{"compound": "WCu3Al2", "space_group": "P63/mmc", "method": "EAM (force field)", "remark": "doubtful: it relaxed to a cell whose proportions differ from the given one's by over 8%", "lowest q = 0 optical phonon frequency ν_opt (minus sign if imaginary) [1/cm]": -62.31}
{"compound": "Sn2MnReO6", "space_group": "Fm-3m", "method": "DFT-PBEsol", "remark": "doubtful", "total magnetic moment per atom [μB per atom]": 0.17}
{"compound": "ordered Hf0.5Zr0.5Sb0.5As0.5", "space_group": "P-3m1", "method": "PET-OMat-S (machine-learned potential)", "volume [Å3/atom]": 22.3}
{"compound": "KNaTlPO4", "space_group": "I-4", "method": "MACE-MPA-0 (machine-learned potential)", "volume [Å3/atom]": 16.7}
{"compound": "beta-tungsten", "system": "-1.5% uniaxial strain along [110]", "method": "GFN1-xTB (tight binding)", "ΔE vs. the undeformed cell [meV/atom]": 1.387, "applied uniaxial stress (σ > 0 for tension) [GPa]": -1.587}
{"compound": "MgInGaSiO6", "space_group": "R3", "method": "DFT-r2SCAN", "directionally averaged hole effective mass (harmonic mean) [m_0]": 1.769}
{"compound": "C14H8Se2", "space_group": "Pbca", "system": "at 2 GPa", "method": "r2SCAN+D3(BJ)", "volume [Å3/atom]": 10.0, "measured": "C14H8Se2 (Pbca) at ambient pressure: volume = 11.95 Å³/atom (293 K, diffraction)"}
{"compound": "C3I3N3", "space_group": "R-3c", "system": "at 4.5 GPa", "method": "TASK", "calculated E_gap [eV]": 2.80}
{"compound": "Sc4InY2P7", "space_group": "R-3m", "system": "at 4.5 GPa", "method": "DFT-PBEsol", "calculated E_gap [eV]": 0.00}
{"compound": "Al7As4Sb3", "space_group": "R3", "system": "+2.4% uniaxial strain along [0001], other dimensions held", "method": "DFT-HSE06", "calculated E_gap [eV]": 1.83, "measured": "Al7As4Sb3 (alloy, F-43m): band gap = 1.64 eV (film, photocurrent spectrum)"}
{"compound": "ScPd5As", "space_group": "P4/mmm", "method": "DFT-r2SCAN", "lattice parameter a [Å]": 4.009, "c [Å]": 6.975, "calculated density [g cm⁻³]": 9.656, "average nearest-neighbor distance [Å]": 2.597}
{"compound": "Sr2Au3Ag4", "space_group": "Fmmm", "method": "HISS", "volume [Å3/atom]": 22.2}
{"compound": "Li3AsO4 (lithium arsenate)", "space_group": "P-43n", "system": "+1.5% biaxial strain in the (001) plane", "method": "PBE0-1/3", "photon energy at which the absorption coefficient reaches 10 μm⁻¹ [eV]": 8.318, "optical reflectance for 589 nm light [%]": 5.268, "RI at 589 nm": 1.596, "extinction coefficient κ (λ = 589 nm)": 0.000, "RI at 193 nm": 1.740, "extinction coefficient κ (λ = 193 nm)": 0.000}
{"compound": "K2PdHg2Cl8", "space_group": "C2/m", "method": "SCAN", "remark": "doubtful", "electron effective mass [m_0]": 1.82}
{"compound": "In2GaSbN4", "space_group": "Amm2", "method": "r2SCAN-L", "density of states within about 0.2 eV of the Fermi energy [states/eV per atom]": 0.143}
{"compound": "MnRh3Ga2", "space_group": "P-3m1", "system": "spins up-up-down-down", "method": "OFR2", "maximum spin magnetic moment on a single atom [μ_B]": 3.708}
{"compound": "chalcopyrite CuBS2", "system": "+0.8% biaxial strain in the (100) plane", "method": "DFT-PBEsol", "directionally averaged hole effective mass (harmonic mean) [m_0]": 0.606, "ΔE vs. the undeformed cell [meV/atom]": 0.914, "⟨σ_∥⟩ (tension positive) [GPa]": 1.431}
{"compound": "TiNb4Mo", "space_group": "F-43m", "system": "on the lattice of TiV4Mo", "method": "DFT (LDA)", "density of states within about 0.2 eV of the Fermi energy [states/eV per atom]": 0.743}
{"compound": "Sc4CoAg3", "space_group": "P4/mmm", "system": "+3.6% uniaxial strain along [001], other dimensions held", "method": "EV93", "total magnetic moment per atom [μB per atom]": 0.06}
{"compound": "Pb7S5Se2", "space_group": "C2/m", "system": "+3% biaxial strain in the (001) plane, other dimensions held", "method": "HSE03+SOC", "calculated E_gap [eV]": 0.25}
{"compound": "Rb2KCu3Bi2", "space_group": "R-3m", "method": "PBEsol+D3(BJ)", "calculated E_gap [eV]": 1.01}
{"compound": "W2MoGa2", "space_group": "P4/mbm", "method": "PET-OMAD-S (machine-learned potential)", "elastic modulus C44 [GPa]": 147.1, "Poisson's ratio from the Hill-averaged bulk and shear moduli": 0.305, "longitudinal sound velocity v_l (polycrystalline) [km s⁻¹]": 5.204, "speed of sound (shear waves, polycrystal) [km s⁻¹]": 2.757, "Debye temperature (elastic) [K]": 372.8}
{"compound": "CuHg2AlTe4", "space_group": "Pmn21", "system": "-3% uniaxial strain along [100], other dimensions held", "method": "DFT-r2SCAN", "average nearest-neighbor distance [Å]": 2.630, "distance from aluminum to the closest atom in its first coordination shell [Å]": 2.615, "largest Al–ligand distance in the first coordination shell [Å]": 2.622}
{"compound": "Sc2O3 (scandium oxide)", "space_group": "C2/m", "method": "DFT-PBEsol", "shortest interatomic distance involving Sc [Å]": 1.994}